Simulation summary

Q: What does SCAN give for zinc-blende InP (remark: without LO-TO splitting)?
A: The maximum zone-center phonon frequency (no LO-TO splitting) is 295 cm^-1.
As measured, it has a highest zone-centre phonon of 306.9 cm⁻¹ (zinc blende (B3), confocal micro-Raman).

Q: What does PET-OMAD-S (machine-learned potential) give for wurtzite InAs in P63mc, no. 186 (+2% uniaxial strain along [1-100]) (remark: without LO-TO splitting)?
A: The maximum zone-center phonon frequency (no LO-TO splitting) is 206 cm^-1.
When InAs (P63mc) is measured, the highest zone-centre phonon is 217.2 cm⁻¹ (nanostructure, 78 K, Raman scattering).

Q: What does DFT-PBEsol give for tetragonal W3Nb2 in I4/mmm, no. 139 (remark: without LO-TO splitting)?
A: The maximum zone-center phonon frequency (no LO-TO splitting) is 257 cm^-1.

Q: What does MACE-MPA-0 (machine-learned potential) give for trigonal Cd2Zn2S3Se in P3m1, no. 156 (remark: without LO-TO splitting)?
A: The maximum zone-center phonon frequency (no LO-TO splitting) is 300 cm^-1.

Q: What does DFT-PBEsol give for tetragonal Li2TiWO6 in P4/m, no. 83 (remark: without LO-TO splitting)?
A: The maximum zone-center phonon frequency (no LO-TO splitting) is 880 cm^-1.

Task: estimate the MACE-MPA-0 (machine-learned potential) result for MgZnO2 in R3m (+1.5% biaxial strain in the (0001) plane, other dimensions held) (remark: without LO-TO splitting).
Answer: maximum zone-center phonon frequency (no LO-TO splitting) 495 cm^-1

Task: estimate the MACE-MPA-0 (machine-learned potential) result for rhombohedral NiMn2SnO6 in R3, no. 146 (remark: not the ground state; without LO-TO splitting).
Answer: maximum zone-center phonon frequency (no LO-TO splitting) 576 cm^-1

Q: What does DFT-PBE give for cubic NiSi2 in Fm-3m, no. 225 (+3.6% uniaxial strain along [001]) (remark: without LO-TO splitting)?
A: The maximum zone-center phonon frequency (no LO-TO splitting) is 323 cm^-1.

Q: What does DFT-PBEsol give for rhombohedral GaAlO3 in R32, no. 155 (remark: without LO-TO splitting)?
A: The maximum zone-center phonon frequency (no LO-TO splitting) is 700 cm^-1.

Task: estimate the CHGNet 0.3.0 (machine-learned potential) result for CdAs2 in I4122 (remark: without LO-TO splitting).
Answer: maximum zone-center phonon frequency (no LO-TO splitting) 185 cm^-1

Q: What does DFT-r2SCAN give for InF3 in R-3c (at 5 GPa) (remark: without LO-TO splitting)?
A: The maximum zone-center phonon frequency (no LO-TO splitting) is 601 cm^-1.

Q: What does PET-OMat-S (machine-learned potential) give for cubic CuNiAuZn in F-43m, no. 216 (remark: without LO-TO splitting)?
A: The maximum zone-center phonon frequency (no LO-TO splitting) is 196 cm^-1.

Q: What does DFT-PBE give for galena (PbS) in Fm-3m, no. 225 (at 6 GPa) (remark: without LO-TO splitting)?
A: The maximum zone-center phonon frequency (no LO-TO splitting) is 104 cm^-1.
Experimentally, PbS (Fm-3m) at ambient pressure has a highest zone-centre phonon of 65 cm⁻¹ (at 300 K).

Q: What does DFT-PBEsol give for trigonal Mg2SiO4 in P-3m1, no. 164 (+3% biaxial strain in the (10-10) plane, other dimensions held) (remark: without LO-TO splitting)?
A: The maximum zone-center phonon frequency (no LO-TO splitting) is 901 cm^-1.
As measured, unstrained Mg2SiO4 (spinel, Fd-3m) has a highest zone-centre phonon of 837 cm⁻¹ (powder, micro-Raman).

Task: estimate the PET-OMat-S (machine-learned potential) result for tetragonal Fe2IrNi in P4/mmm, no. 123 (remark: without LO-TO splitting).
Answer: maximum zone-center phonon frequency (no LO-TO splitting) 249 cm^-1

Q: What does PET-OMat-S (machine-learned potential) give for Ge3Sn3N8 in Pm (remark: without LO-TO splitting)?
A: The maximum zone-center phonon frequency (no LO-TO splitting) is 828 cm^-1.